r²SCAN predicts that CoFeK$_{2}$O$_{4}$ (I-4, tetragonal) has a ΔE$_{f}$ of -1.6 eV/atom. HSE gives Y2HfO5 (C2/c) a ΔE$_{f}$ of -3.7 eV/atom. r²SCAN predicts that Li4SmTl4Pb (P4/m) has a ΔE$_{f}$ of -0.3 eV/atom. GGA-PBE predicts that F$_{6}$FeMn$_{2}$ (P-31m, trigonal) has a ΔE$_{f}$ of -2.1 eV/atom. r2SCAN+rVV10 predicts that Rb2LiRhBr6 (#164) has a ΔE$_{f}$ of -1.4 eV/atom. r²SCAN predicts that Cs$_{2}$LiO$_{6}$Os (Cm, monoclinic) has a ΔE$_{f}$ of -1.4 eV/atom. r2SCAN+U predicts that ZrTiO$_{4}$ (zirconium titanate) (Cmcm, orthorhombic) (non-spin-polarized) has a ΔE$_{f}$ of -3.4 eV/atom. In the lab, ZrTiO4 (alloy, Pbcn) shows a formation enthalpy of -2024 kJ/mol, or -3.497 eV/atom (298 K, oxide-melt solution calorimetry). r²SCAN predicts that Cu$_{2}$Gd (Imma, orthorhombic) has a ΔE$_{f}$ of -0.2 eV/atom.